r2SCAN+D4 run on tetragonal Ni2LuB2C (I4/mmm, tetragonal) finished: elastic tensor component C33 = 342 GPa, elastic tensor component C44 = 62.9 GPa, elastic tensor component C66 = 161 GPa [measured: C33 306.8 GPa (77 K, ultrasonic phase method), C44 59.7 GPa (77 K, ultrasonic phase method), C66 157.1 GPa (77 K, ultrasonic phase method)]
vdW-DF-cx run on ZnAl2O4 spinel (Fd-3m) finished: elastic tensor component C33 = 287 GPa, elastic tensor component C44 = 139 GPa, elastic tensor component C66 = 139 GPa [measured: C44 139 GPa (spinel, single crystal, 298 K, Brillouin scattering)]
r2SCAN+D3 run on rock salt AgBr (Fm-3m, cubic) finished: elastic tensor component C33 = 74.7 GPa, elastic tensor component C44 = 7.1 GPa, elastic tensor component C66 = 7.1 GPa [measured: C44 7.2 GPa (rock-salt, single crystal, 300 K)]
PBE0 run on A15 Nb3Sn (Pm-3n) finished: elastic tensor component C33 = 189 GPa, elastic tensor component C44 = 8.2 GPa, elastic tensor component C66 = 8.2 GPa [measured: C44 39.6 GPa (single crystal, 300 K, 24.5 at.% Sn, ultrasonic)]
rVV10 run on O'3-NaNiO2 (C2/m) finished: elastic tensor component C33 = 189 GPa, elastic tensor component C44 = 64.5 GPa, elastic tensor component C66 = 76.7 GPa
DFT (PBEsol) run on Al (Fm-3m) finished: elastic tensor component C33 = 121 GPa, elastic tensor component C44 = 36.9 GPa, elastic tensor component C66 = 36.9 GPa [measured: C44 28.5 GPa (fcc)]
rVV10 run on hexagonal Fe2P finished: elastic tensor component C33 = 294 GPa, elastic tensor component C44 = 101 GPa, elastic tensor component C66 = 92.1 GPa
rVV10 run on orthorhombic ZnBaF4 (Cmc2_1, orthorhombic) finished: elastic tensor component C33 = 77.6 GPa, elastic tensor component C44 = 17.9 GPa, elastic tensor component C66 = 27.6 GPa